DFT results

We ran SOGGA on the (101) surface of CsCuF3 (P4/mbm) (11.7 Å film) (remark: doubtful) and found that its WF is 5.41 eV. When La6CN2(001) (#2) (8.3 Å slab) is calculated with DFT (PBEsol), the WF is 2.69 eV. When Cu2HfP2(0001) (#164) (12.1 Å slab) is calculated with r2SCAN meta-GGA (remark: doubtful), the WF is 4.38 eV. When ZrTaW2C4(010) (#11) (7.8 Å slab) is calculated with HSE06 hybrid DFT, the WF is 3.95 eV. We ran vdW-DF3-opt1 on ScZrRuAg(110) (#99) (6.7 Å slab) and found that its WF is 4.08 eV. When Pt4Sn(100) (#87) (9.4 Å slab) is calculated with MS0, the WF is 5.11 eV. When the (110) surface of V3W6Cr2 (C2/m) (8.5 Å film) is calculated with r2SCAN meta-GGA, the WF is 4.63 eV. When La3RhAl3Sn2(10-10) (#189) (6.4 Å slab) is calculated with DFT (PBEsol), the WF is 3.39 eV. We ran HSE06 hybrid DFT on the (11-20) surface of SrAg2Zn (R3m) (6.8 Å film) (remark: doubtful: the cells may differ in a second way, such as a distortion that only some of them made, so their differences needn't come from the stated change) and found that its WF is 2.92 eV. When a (110)-cut slab of MgYPdAu (thickness of about 12 Å, with substitution of the outermost Au by Ag) is calculated with WC, the WF is 3.04 eV. When LaAuZn2Ge(100) (#107) (4.2 Å slab) is calculated with r²SCAN+SOC, the WF is 3.97 eV. When the (010) surface of Ag2InSe2S (Cc) (18.7 Å film) is calculated with SCAN+rVV10, the WF is 5.96 eV. We ran r2SCAN meta-GGA on Y5SnS4(110) (#87) (12.5 Å slab) and found that its WF is 2.14 eV. We ran HSE06 hybrid DFT on the (11-20) surface of IrCu3 (R-3m) (7.8 Å film) and found that its WF is 4.39 eV. We ran HSE06+D3(BJ) on a sheet of TiTe2 (R-3m) (2 layers) (remark: doubtful) and found that its WF is 4.78 eV. Measurements on TiTe2 (1T-CdI2 type, P-3m1) find a work function of 5.5 eV ((001) face, very-low-energy electron diffraction). When the (010) surface of AgCuNiSn (Ama2) (13.4 Å film) is calculated with TASK, the WF is 4.12 eV. When a (10-10)-cut slab of Zr2NiZn3 (thickness: approx. 9 Å, indexing: ordered cell) is calculated with HSE06 hybrid DFT (remark: doubtful), the WF is 3.58 eV. We ran HSE06 hybrid DFT on a (100) film of In8Al (about 10 Å thick, with Pb for the outermost In) and found that its WF is 3.72 eV. When neutral Se on the Co site (SeCo) in a sheet of CoPtSe4 (36 atoms/cell) is calculated with DFT-LDA (remark: doubtful), the WF is 5.51 eV. When ScTi2Co3(101) (#123) (11.3 Å slab) is calculated with vdW-DF2 (remark: doubtful), the WF is 4.11 eV. When YNbN2(010) (#62) (8.1 Å slab) is calculated with vdW-DF3-opt1, the WF is 3.57 eV. When Hf2CuGa(110) (#225) (6.9 Å slab) is calculated with DFT (PBEsol), the WF is 4.34 eV. We ran r2SCAN meta-GGA on the (110) surface of Ti5Mn4Co (P4/mmm) (8.3 Å film) (remark: doubtful) and found that its WF is 4.44 eV. We ran HSE06 hybrid DFT on Ag3Ga2(0001) (#148) (10.7 Å slab) and found that its WF is 3.92 eV.